{"formula": "AlSc2GaN4", "sg": "#10", "xc": "DFT-PBE", "remark": "doubtful", "mean electronic relative permittivity": 8.491, "long-wavelength refractive index (mean over directions)": 2.914}
{"formula": "GeC2O6", "sg": "#21", "xc": "PW91", "volume [Å³/atom]": 10.8}
{"formula": "Cd2TeS", "sg": "P4/mmm", "xc": "rev-vdW-DF2", "bulk modulus [GPa]": 59}
{"formula": "PtSnSe4", "sg": "#10", "xc": "PBE+D3(BJ)", "mean distance from the Se site to its first shell of neighbours [Å]": 2.616}
{"formula": "C54 TiSi2", "sg": "Fddd", "case": "+3% biaxial strain in the (010) plane", "xc": "SevenNet-l3i5 (machine-learned potential)", "volume [Å³/atom]": 14.6, "observed": "unstrained TiSi2 (Fddd): volume = 14.14 Å³/atom (diffraction)"}
{"formula": "ordered Nb0.5Ta0.5Al5", "sg": "#149", "xc": "vdW-DF-cx", "formation energy [eV/atom]": -0.18}
{"formula": "HgS", "sg": "#186", "xc": "DFT-PBE", "bulk modulus [GPa]": 50, "observed": "HgS (phase not stated): bulk modulus = 68.6 GPa"}
{"formula": "MnTe", "sg": "#194", "xc": "PW91", "remark": "not the ground state", "net magnetic moment [μB/atom]": 1.88}